First-principles data

When CrMoNb6 (100) (space group I4/mmm) (film 6.8 angstroms in thickness) is calculated with r²SCAN (remark: doubtful: the cells may be in different spin or electronic states, so their differences needn't come from the stated change), the density of states within about 0.2 eV of the Fermi level is 0.873 states/eV per atom.
When the In_Ti defect in TiZrBa2O6 (space group Fm-3m) (1/4 substitution) is calculated with WC (remark: doubtful), the calculated widest gap near the Fermi level is 2.293 eV. In experiments on undoped TiZrBa2O6 (alloy, Pm-3m), the band gap is 3.3 eV (diffuse reflectance).
We ran PBEsol on AlHf2N (11-20) (space group R-3m) (film 9.5 angstroms in thickness) and found that its surface energy is 2.13 J/m2.
When GaPd8Te2 (100) (space group P-1) (film 8.1 angstroms in thickness) is calculated with EV93, the density of states within about 0.2 eV of the Fermi level is 0.559 states/eV per atom.
When RuOs4CrV6 (space group Imm2) is calculated with r2SCAN+rVV10, the energy of formation is -0.32 eV/atom.
When Pt substituting for Pd (site 1 of 2) in MgPd2Cu (space group I4/mmm) (1 in 16) is calculated with r2SCAN+SOC, the density of states within about 0.4 eV of the Fermi level is 0.231 states/eV per atom.
We ran HSEsol on the (110) surface of Sc4RhGa3 (space group P4/mmm) (9.3 Å film) and found that its work function is 3.97 eV.
When PdBi2 (space group Fm-3m) is calculated with r2SCAN+SOC, the energy of formation is -0.16 eV/atom.
When a neutral Y-on-Fe antisite in Y2Fe3Al (space group P63/mmc) (36-atom cell) is calculated with PBEsol, the density of states within about 0.4 eV of the Fermi level is 0.975 states/eV per atom, the spin polarisation near the Fermi level is -22.49 %, the net spin moment of the cell is 20.71 μB and the largest spin moment on one atom is 1.668 μB.
We ran HSE06 on the N_O defect (site 4 of 4) in Nb5Ba2O9 (space group P4/mmm) (1/18 substitution) and found that its density of states within about 0.4 eV of the Fermi level is 0.118 states/eV per atom.
When Pb substituting for Mn in CsMnTe2 (space group P-1) (1 in 8) is calculated with MS1 (remark: doubtful: the moment doesn't fit the electron count, so bands are partly filled on this k-mesh), the net spin moment of the cell is 4.333 μB and the largest spin moment on one atom is 4.034 μB.
We ran vdW-DF2 on a neutral O interstitial in YPd9In2 (space group P4/mmm) (24-atom cell, from the pure elements) (remark: doubtful: it includes the strain energy of another functional's geometry) and found that its defect formation energy is -0.11 eV.
When Ru4TiGe3 (space group I4/mmm) is calculated with PBEsol, the elastic constant C33 is 419.1 GPa, the elastic constant C44 is 52.28 GPa, the Poisson's ratio (Hill average) is 0.347, the longitudinal speed of sound in a polycrystal is 5.861 km/s, the transverse speed of sound in a polycrystal is 2.838 km/s and the elastic Debye temperature is 398.4 K.
When Mg2Zn4Se4TeS (space group Cm) is calculated with PBE0, the onset of strong absorption (10 per μm) is 4.521 eV, the reflectance at 589 nm is 16.18 %, the refractive index at 589 nm is 2.346, the extinction coefficient at 589 nm is 0.000, the refractive index at 193 nm is 3.186 and the extinction coefficient at 193 nm is 1.336.
We ran GAM on Ga2AlIn3As3Sb3 (space group P31m) and found that its shear modulus (Hill average) is 25.91 GPa, its Young's modulus (Hill average) is 63.89 GPa, its highest zone-centre vibration of the computed cell is 293.2 cm⁻¹, its energy of mixing from InGaAsSb and InAlAsSb in the P3m1 structure is 0.290 meV/atom, its Poisson's ratio (Hill average) is 0.233 and its Vickers hardness (empirical estimate) is 3.913 GPa.
When NdNaO2 (001) (space group I41/amd) (film 5.3 angstroms in thickness) is calculated with HSE06, the net moment is 0.75 μB/atom.
When AlZn2Ca4 (space group R-3m) is calculated with HSE06 (remark: doubtful: it includes the strain energy of another functional's geometry), the energy of formation is -0.13 eV/atom.
We ran GAM on the (100) surface of Ag2Ga2SSe3 (space group C2) (5.4 Å film) and found that its ionization energy is 5.84 eV.
When In5NAs3Sb (11-20) (space group R3m) (film 6.3 angstroms in thickness) is calculated with SG4, the ionization energy is 4.71 eV.
We ran PBEsol+DMFT on Co2FeScSb2 (space group Pmn21) and found that its largest lasting moment of a d shell in the paramagnet is 2.472 μB and its largest instantaneous moment of a d shell is 2.712 μB.
When the Ir_Hf defect in hafnium trisulfide (HfS3) (space group P21/m) (Ir doping level: 25%) is calculated with optB88-vdW, the net spin moment of the cell is 1 μB and the largest spin moment on one atom is 0.381 μB.
When Bi6Sn3Ce2La (space group C2/m) is calculated with HSE06, the calculated band gap is 0.00 eV.
When MnV10 (space group C2/m) is calculated with MACE-MPA-0 (machine-learned potential), the energy of formation is -0.07 eV/atom.
We ran HSE06 on AlIn4P2Sb3 (100) (space group C2) (film 4.9 angstroms in thickness) (remark: doubtful: the run may have ended in a false, metastable or unconverged electronic or spin state) and found that its electron affinity is 4.35 eV.
We ran LDA on a neutral Ni-on-Ta antisite in TaNi5 (space group F-43m) (24-atom cell, Ni-rich) (remark: doubtful: it includes the strain energy of another functional's geometry) and found that its defect formation energy is 1.96 eV.
When Zn3ZrSc (010) (space group Cmcm) (film 12.7 angstroms in thickness) is calculated with PET-OMat-S (machine-learned potential), the surface energy is 1.00 J/m2.
We ran PBEsol on Ga2In3As2Sb3 (space group R3m) and found that its lowest optical phonon at the zone centre (negative if imaginary) is 27.19 cm⁻¹.
When Sn2CdPbTe2Se2 (space group Pmmm) is calculated with PET-OMat-S (machine-learned potential), the energy of formation is -0.36 eV/atom.
When the Sn_Si defect (site 1 of 6) in Ni2PdSi3 (space group P4mm) (1/24 substitution) is calculated with HSE06 (remark: doubtful: it includes the strain energy of another functional's geometry), the substitution energy is 1.20 eV.
We ran PBEsol on the Ta_Ti defect in ZnCrTi2 (space group P4/mmm) (1/16 substitution) and found that its substitution energy is 0.22 eV.
We ran r²SCAN on ordered Ta0.5Nb0.5Ge2 (010) (space group C2/m) (film 10.1 angstroms in thickness) and found that its work function is 4.52 eV.
When the neutral N_i defect in InAgMg14 (space group P4/mmm) (32-atom simulation cell) is calculated with WC, the density of states within about 0.4 eV of the Fermi level is 0.399 states/eV per atom.